Calculated properties

formula & space group & system & theory & result & lab value \\
\hline
RbPbI$_3$ & Cmcm & - & HSE06 & calculated smallest direct gap 3.085 eV & - \\
Li$_2$PdO$_2$ & Immm & uniaxial strain ∥ [010]: -0.75% & PBE0@PBE & calculated smallest direct gap 4.516 eV & - \\
BAl$_3$As$_4$ & Amm2 & - & HSE06@PBE & calculated smallest direct gap 1.146 eV & - \\
spherocobaltite (CoCO$_3$) & - & uniaxial strain ∥ [0001]: -1.5% & HSE06 & calculated smallest direct gap 4.836 eV; largest spin moment on one atom 2.746 μB & - \\
Na$_3$NbSe$_4$ & I$\bar{4}$3m & - & PBEsol & calculated smallest direct gap 1.246 eV & - \\
cubic CaZrO3 & Pm-3m & - & PBE0@PBE & calculated smallest direct gap 6.352 eV & - \\
ordered SnS$_{0.25}$Se$_{0.5}$Te$_{0.25}$ & Pm & - & LDA & calculated smallest direct gap 0.705 eV & - \\
GeTe & P6$_3$/mmc & - & WC & calculated smallest direct gap 0.297 eV & - \\
alpha-CaF$_2$ & - & (001)-plane biaxial strain: -3% & HSE06@PBE & calculated smallest direct gap 9.862 eV & unstrained CaF2 (fluorite, Fm-3m): smallest direct gap = 11.7 eV (single crystal, Γ15-Γ1 interband transition, above exciton peak, reflection spectra) \\
TiWO$_5$ & Pm & at the lattice parameters of HfWO$_5$ & HSEsol & calculated smallest direct gap 2.439 eV & - \\
YSc$_4$N$_5$ & C2/m & (001)-plane biaxial strain: -1% & mBJ & calculated smallest direct gap 1.665 eV & - \\
K$_5$AgSe$_3$ & P$\bar{6}$2m & - & MS2 & calculated smallest direct gap 1.396 eV & - \\
ordered W$_{0.5}$Mo$_{0.5}$SSe & P3m1 & (0001)-plane biaxial strain: +4.5% & PBE+D3(BJ) & calculated smallest direct gap 1.036 eV & W0.5Mo0.5SSe (alloy, P63/mmc): optical gap = 1.74 eV (nanostructure, UV-Vis absorbance) \\
InAl$_2$N$_3$ & Cm & - & GLLB-SC & calculated smallest direct gap 2.884 eV & - \\
ordered Al$_{0.75}$Ga$_{0.25}$H$_3$ & R$\bar{3}$m & - & LDA & calculated smallest direct gap 2.952 eV & - \\
K$_3$NbO$_8$ & I$\bar{4}$2m & (100)-plane biaxial strain: +1.2% & PBE0@PBE & calculated smallest direct gap 6.027 eV & - \\
antifluorite Li2Te & Fm-3m & - & GW (G0W0 from PBE) & calculated smallest direct gap 4.513 eV & - \\
Si$_2$CO$_6$ & C2 & - & HSE06@PBE & calculated smallest direct gap 8.415 eV & - \\
TiO2-II & Pbcn & - & HSE06 & calculated smallest direct gap 4.177 eV & TiO2 (anatase, I41/amd): smallest direct gap = 3.5 eV \\
GeSi2O6 & C222 & -2.25% biaxial strain in the (001) plane & LDA & calculated smallest direct gap 5.218 eV & - \\
ordered Si$_{0.5}$Ge$_{0.5}$ & P3m1 & +2% axial strain along [0001] at fixed cross-section & GW (G0W0 from PBE) & calculated smallest direct gap 1.441 eV & - \\
ordered Mg$_{0.5}$Zn$_{0.5}$O & P4/mmm & (001)-plane biaxial strain: -3% & GW (G0W0 from PBE) & calculated smallest direct gap 4.694 eV & Mg0.5Zn0.5O (alloy, P63mc): band gap = 4.5 eV (film) \\
SnSiO4 & Cmmm & - & PW91 & calculated smallest direct gap 1.865 eV & - \\
o-HfO$_2$ & Pca2$_1$ & (010) in-plane biaxial strain of +2.4%, no out-of-plane cell relaxation & HSE06@PBE & calculated smallest direct gap 6.488 eV & unstrained HfO2 (monoclinic, P21/c): smallest direct gap = 5.61 eV (powder, 300 K, diffuse reflectance) \\